DFT results

Crystal, Symmetry, measured, Method, Remark, Result
LiCrS2, Pnnm, LiCrS2 (P-3m1): volume 15.57 Å³/atom (diffraction), r²SCAN+rVV10, -, volume per atom 14.8 Å³ per atom
cubic ZrHfSr2O6, "Fm-3m, cubic", -, r²SCANh, -, formation energy -3.60 eV atom⁻¹
hexagonal Pd2IrCo2, "P-6m2, hexagonal", -, r2SCAN, the magnetic order is undecided, maximum local moment m_max 2.26 Bohr magnetons; μ_0M_s 0.94 T; magnitude of the spin polarisation of the Fermi-level density of states 67 %; magnetic energy difference ΔE = E_other − EFM (lowest-energy other order) 2 meV per magnetic atom
tetragonal VFe2CuS4, "P-42m, tetragonal", -, r2SCAN, -, formation energy -0.72 eV atom⁻¹
monoclinic Ti2HfN3Cl3, "P2/c, monoclinic", -, r²SCAN+rVV10, -, volume per atom 17.5 Å³ per atom
TiV2Cl6, C2/m, -, r²SCAN+rVV10, -, magnetic moment per atom 0.00 Bohr magnetons per atom
cubic ZrNaCsF6, "F-43m, cubic", -, HSE06, -, calculated Eg^dir 9.20 eV
orthorhombic Mo2Pa2O11, "Pmm2, orthorhombic", -, HSE06, -, calculated E_gap 3.11 eV
hexagonal TiAlRbO4, "P63, hexagonal", -, r2SCAN, -, calculated E_gap 5.07 eV
orthorhombic VTiLiO4, "Cmc21, orthorhombic", -, r²SCAN+U, -, calculated Eg^dir 1.25 eV
monoclinic VPt3O8, "P2/m, monoclinic", -, r2SCAN, -, crystallographic density Dx 10.02 g/cm3; energy above the lowest-energy combination of other phases 14 meV atom⁻¹; cohesive energy of the solid 4.85 eV atom⁻¹
monoclinic Pt2MnLu2, "C2/c, monoclinic", -, r2SCAN, -, magnetic moment per atom 0.00 Bohr magnetons per atom